rVV10 gives LiH$_{4}$PCO$_{3}$ (space group P2$_{1}$/c) a volume of 9.8 Å³/atom. Experiment gives it a volume of 9.95 Å³/atom (85 K, diffraction).